Simulation summary

Calculations on V4CrSe4 in I4/m with r2SCAN yield a volume of 17 Å³/atom.
Experiment gives unstrained C4H5N3O5 (P-1) a volume of 9.84 Å³/atom (170 K, diffraction). Calculations on C4H5N3O5 in P-1 (+0.75% biaxial strain in the (001) plane) with r2SCAN+D3(BJ) yield a volume of 9 Å³/atom.